Calculated properties

formula; symmetry; system; theory; remark; result; observed
Li3TlTe3; Pm-3m; -0.5% biaxial strain in the (111) plane; DFT (PBE); -; "density of states within about 0.2 eV of the Fermi level 0.433 states/eV per atom; energy relative to the unstrained cell 0.121 meV/atom; mean in-plane stress, positive in tension -0.133 GPa"; -
HfWZn6; P4/mmm; -; PW91; -; density of states within about 0.2 eV of the Fermi level 0.283 states/eV per atom; -
CuSbSe2; R3m; -; RPBE; -; "density of states within about 0.2 eV of the Fermi level 0.382 states/eV per atom; mean Fermi velocity 3.266 10⁵ m/s"; -
Mo3 W4; Fmm2, no. 42; -; vdW-DF; -; density of states within about 0.2 eV of the Fermi level 0.519 states/eV per atom; -
C1 N1 Ti2; R-3m, no. 166; ε_[1-100] = +3%, uniaxial; DFT (PBEsol); -; "density of states within about 0.2 eV of the Fermi level 0.343 states/eV per atom; mean Fermi velocity 5.790 10⁵ m/s"; -
Ag1 Sn2; P6/mmm, no. 191; at a pressure of 6 GPa; DFT (PBE); -; density of states within about 0.2 eV of the Fermi level 0.388 states/eV per atom; -
fct FePt; -; -0.5% equibiaxial strain in (001); DFT (LDA); doubtful; "density of states within about 0.2 eV of the Fermi level 0.780 states/eV per atom; mean Fermi velocity 4.328 10⁵ m/s"; -
ThCr2Si2-type BaPd2As2; -; -; DFT (PBEsol); -; density of states within about 0.2 eV of the Fermi level 0.455 states/eV per atom; -
Y2NbTe2S; P-3m1; -; DFT (r2SCAN); -; density of states within about 0.2 eV of the Fermi level 0.722 states/eV per atom; -
Cr2 Si1; P-3m1, no. 164; -0.8% equibiaxial strain in (11-20); DFT (PBE); doubtful; "density of states within about 0.2 eV of the Fermi level 0.776 states/eV per atom; spin polarisation near the Fermi level -30.16 %; largest spin moment on one atom 1.495 μB; energy relative to the unstrained cell 1.704 meV/atom; mean in-plane stress, positive in tension -2.546 GPa"; -
Al4 Pt1 Ti3; Pm, no. 6; cell parameters taken from Ti3PtSi4; WC; -; density of states within about 0.2 eV of the Fermi level 0.545 states/eV per atom; -
As2 W1; I4/mmm, no. 139; -; DFT (r2SCAN); -; "density of states within about 0.2 eV of the Fermi level 0.780 states/eV per atom; mean Fermi velocity 4.847 10⁵ m/s"; -
Co1 Cu1 Sn2; P-3m1, no. 164; -0.8% equibiaxial strain in (11-20); optB86b-vdW; -; "density of states within about 0.2 eV of the Fermi level 0.641 states/eV per atom; mean Fermi velocity 5.460 10⁵ m/s; energy relative to the unstrained cell 1.152 meV/atom; mean in-plane stress, positive in tension -1.218 GPa"; -
Mg2 Sc1 Ta1; Pmm2, no. 25; +2% equibiaxial strain in (001); DFT (PBEsol); -; "density of states within about 0.2 eV of the Fermi level 0.912 states/eV per atom; energy relative to the unstrained cell 4.768 meV/atom; mean in-plane stress, positive in tension 2.249 GPa"; -
Ag1 Zr1; Pm-3m, no. 221; -; DFT (LDA); -; "density of states within about 0.2 eV of the Fermi level 1.440 states/eV per atom; mean Fermi velocity 3.037 10⁵ m/s; energy relative to the P4/nmm structure 136.0 meV/atom"; -
Ba2 Sb1; I4/mmm, no. 139; [110]–[001] shear strain: +5.4%; DFT (PBE); -; "density of states within about 0.2 eV of the Fermi level 0.593 states/eV per atom; energy relative to the unstrained cell 4.590 meV/atom; shear stress 0.634 GPa"; -
Hf1 N2 V1; P-6m2, no. 187; +2.4% (0001) biaxial strain, out-of-plane dimension fixed; DFT (PBEsol); -; "density of states within about 0.2 eV of the Fermi level 0.535 states/eV per atom; mean Fermi velocity 3.073 10⁵ m/s; energy relative to the unstrained cell 23.06 meV/atom; mean in-plane stress, positive in tension 14.82 GPa"; -
IrAuAg2; Pmm2; -; DFT (PBEsol); -; density of states within about 0.2 eV of the Fermi level 0.694 states/eV per atom; -
C1 Hf2 Si1; R-3m, no. 166; +1% equibiaxial strain in (0001); DFT (PBE); doubtful: the k-mesh, or the interpolation on it, may be too coarse; "density of states within about 0.2 eV of the Fermi level 0.374 states/eV per atom; mean Fermi velocity 5.704 10⁵ m/s"; -
Ta3WC4; R-3m; at 5 GPa; PBE+rVV10L; -; density of states within about 0.2 eV of the Fermi level 0.333 states/eV per atom; -
Fe3 Mn1; P4/mmm, no. 123; +1% equibiaxial strain in (110); DFT (PBE); -; "density of states within about 0.2 eV of the Fermi level 1.127 states/eV per atom; mean Fermi velocity 2.567 10⁵ m/s; spin polarisation near the Fermi level 49.33 %; largest spin moment on one atom 2.165 μB; energy relative to the unstrained cell 1.594 meV/atom; mean in-plane stress, positive in tension 2.369 GPa"; -
Co1 Fe4; R-3m, no. 166; -1.2% equibiaxial strain in (0001); DFT (LDA); doubtful; density of states within about 0.2 eV of the Fermi level 1.571 states/eV per atom; -
Bi1 O2; P4_2/mnm, no. 136; ε_[001] = +1.2%, uniaxial; DFT (PBEsol); -; "density of states within about 0.2 eV of the Fermi level 0.371 states/eV per atom; energy relative to the unstrained cell 0.950 meV/atom; uniaxial stress, positive in tension 1.974 GPa"; -
fluorite-type CoSi2; -; at a pressure of 10 GPa; DFT (r2SCAN); -; "density of states within about 0.2 eV of the Fermi level 0.305 states/eV per atom; mean Fermi velocity 8.130 10⁵ m/s; melting point 2034 K"; CoSi2 (Fm-3m) at ambient pressure: melting point 1599 K
Pb1 S1 Se1 Zn1; P-6m2, no. 187; -; PBE+rVV10L; doubtful; density of states within about 0.2 eV of the Fermi level 0.310 states/eV per atom; -
Ge2 Ru6 Si1; P-6, no. 174; -1% equibiaxial strain in (0001); PW91; -; "density of states within about 0.2 eV of the Fermi level 0.833 states/eV per atom; energy relative to the unstrained cell 3.595 meV/atom; mean in-plane stress, positive in tension -4.048 GPa"; -
Ge1 Ni1 Pd2 Pt2; Pmmm, no. 47; -; DFT (LDA); -; "density of states within about 0.2 eV of the Fermi level 0.950 states/eV per atom; spin polarisation near the Fermi level -30.91 %; largest spin moment on one atom 0.484 μB"; -
C2 Mo1 Si1 W2; Amm2, no. 38; -; DFT (LDA); -; density of states within about 0.2 eV of the Fermi level 0.417 states/eV per atom; -
NiTi2; Fm-3m; on the lattice of NiCu2; DFT (PBEsol); -; "density of states within about 0.2 eV of the Fermi level 1.488 states/eV per atom; mean Fermi velocity 2.603 10⁵ m/s; largest spin moment on one atom 0.000 μB"; -
cubic BaFeO3; Pm-3m; -; DFT (r2SCAN); -; "density of states within about 0.2 eV of the Fermi level 0.146 states/eV per atom; spin polarisation near the Fermi level 42.28 %; largest spin moment on one atom 3.393 μB"; -
Cd3In; Immm; +0.8% uniaxial strain along [100]; DFT (PBEsol); -; "density of states within about 0.2 eV of the Fermi level 0.324 states/eV per atom; mean Fermi velocity 12.24 10⁵ m/s; uniaxial stress, positive in tension 0.838 GPa"; -
Au6 Ge1 Sn1; Pmm2, no. 25; -2.4% equibiaxial strain in (001); PW91; -; density of states within about 0.2 eV of the Fermi level 0.297 states/eV per atom; -